Computed values

In experiments on FePd (P4/mmm), the ordered moment is 3.01 μB (for Fe, extrapolated from room temperature to 0 K, by neutron diffraction). In experiments on FePd (L1_0, P4/mmm), the saturation magnetisation is 1.382 T (298 K). When L10 iron palladium is calculated with r2SCAN meta-GGA, the maximum local magnetic moment is 3.27 Bohr magnetons, the J_s is 1.49 T, the unsigned degree of spin polarisation at E_F is 59 % and the magnetic energy difference ΔE = E_other − E_FM (lowest-energy other order) is 88 meV per magnetic atom.
When Li₅Ti₁₀VO₂₀ [I4̄] is calculated with r2SCAN meta-GGA, the maximum local magnetic moment is 1.76 Bohr magnetons, the J_s is 0.00 T, the unsigned degree of spin polarisation at E_F is 0.00 % and the magnetic energy difference ΔE = E_other − E_FM (lowest-energy other order) is -37 meV per magnetic atom.
When HfTaMn₃Co₅Sb₅ [R3m] is calculated with r2SCAN meta-GGA (remark: the magnetic order is undecided), the maximum local magnetic moment is 3.81 Bohr magnetons, the J_s is 0.45 T, the unsigned degree of spin polarisation at E_F is 87 % and the magnetic energy difference ΔE = E_other − E_FM (lowest-energy other order) is -0.1 meV per magnetic atom.
We ran r2SCAN meta-GGA on AgCuNiO₄ [P2/m] (remark: the magnetic order is undecided) and found that its maximum local magnetic moment is 0.08 Bohr magnetons, its J_s is 0.01 T and its magnetic energy difference ΔE = E_other − E_FM (lowest-energy other order) is 1 meV per magnetic atom.
When copper(II) niobate (CuNb₂O₆) [P2₁/c] is calculated with r²SCAN+U, the maximum local magnetic moment is 0.74 Bohr magnetons, the J_s is 0.00 T and the magnetic energy difference ΔE = E_other − E_FM (lowest-energy other order) is -1 meV per magnetic atom.
We ran r2SCAN meta-GGA on AlCr2Nb3O12 [P2/c] and found that its maximum local magnetic moment is 2.39 Bohr magnetons, its J_s is 0.00 T and its magnetic energy difference ΔE = E_other − E_FM (lowest-energy other order) is -2 meV per magnetic atom.
When BaCo(SO₄)₂ [R3̄] is calculated with r²SCAN+U (remark: the magnetic order is undecided), the maximum local magnetic moment is 2.66 Bohr magnetons, the J_s is 0.23 T and the magnetic energy difference ΔE = E_other − E_FM (lowest-energy other order) is 0.0 meV per magnetic atom.
Experiment gives Fe0.7Ni0.3 (alloy) a saturation moment per atom of 2.272 μB (2 K, mean moment, mainly bcc with minor fcc before annealing). We ran r2SCAN meta-GGA on Fe₇Ni₃ [C2/m] and found that its maximum local magnetic moment is 2.99 Bohr magnetons, its J_s is 2.23 T, its unsigned degree of spin polarisation at E_F is 60 % and its magnetic energy difference ΔE = E_other − E_FM (lowest-energy other order) is 77 meV per magnetic atom.
When Ag2NiSnO4 [P2/m] is calculated with r²SCAN+U, the maximum local magnetic moment is 1.69 Bohr magnetons, the J_s is 0.00 T and the magnetic energy difference ΔE = E_other − E_FM (lowest-energy other order) is -5 meV per magnetic atom.
We ran r2SCAN meta-GGA on vanadium(II) selenide (VSe) [P6₃/mmc] and found that its maximum local magnetic moment is 2.38 Bohr magnetons, its J_s is 0.00 T and its magnetic energy difference ΔE = E_other − E_FM (lowest-energy other order) is -240 meV per magnetic atom.
We ran r2SCAN meta-GGA on Mn₄Al₃Si₅ [P4mm] (remark: the magnetic order is undecided) and found that its maximum local magnetic moment is 1.00 Bohr magnetons and its magnetic energy difference ΔE = E_other − E_FM (lowest-energy other order) is -1 meV per magnetic atom.
We ran r²SCAN+U on TiV₂O₆ [Cm] and found that its maximum local magnetic moment is 0.78 Bohr magnetons, its J_s is 0.00 T and its magnetic energy difference ΔE = E_other − E_FM (lowest-energy other order) is -1 meV per magnetic atom.
We ran r²SCAN+U on PbVO₃ [P4mm] and found that its maximum local magnetic moment is 0.71 Bohr magnetons, its J_s is 0.00 T and its magnetic energy difference ΔE = E_other − E_FM (lowest-energy other order) is -16 meV per magnetic atom.
When PrRuO₄ [P2₁/c] is calculated with r²SCAN+U (remark: 4f moments left out), the maximum local magnetic moment is 1.50 Bohr magnetons, the J_s is 0.00 T and the magnetic energy difference ΔE = E_other − E_FM (lowest-energy other order) is -60 meV per magnetic atom.
We ran r2SCAN meta-GGA on TlCuZn2O4 [I-42m] and found that its maximum local magnetic moment is 0.22 Bohr magnetons, its J_s is 0.00 T, its unsigned degree of spin polarisation at E_F is 0.00 % and its magnetic energy difference ΔE = E_other − E_FM (lowest-energy other order) is -12.5 meV per magnetic atom.
We ran r²SCAN+U on BaLaFeO₄ [I4mm] and found that its maximum local magnetic moment is 3.88 Bohr magnetons, its J_s is 0.00 T and its magnetic energy difference ΔE = E_other − E_FM (lowest-energy other order) is -209 meV per magnetic atom.